Calculated properties

GeS2 (I-42d); MACE-MPA-0 (machine-learned potential); average volume per atom 25 Å³ per atom; vs lab value: volume 22.88 Å³/atom (diffraction)
1T-vanadium diselenide (P3̄m1); GGA-PBEsol; net spin moment 0.2 μB/atom
C₂CuRb (P4/mmm); GGA-PBEsol; enthalpy of formation 0.4 eV atom⁻¹
P₃Sc₄Se (Pm3̄m); HSE12s; theoretical bandgap energy 0.0 eV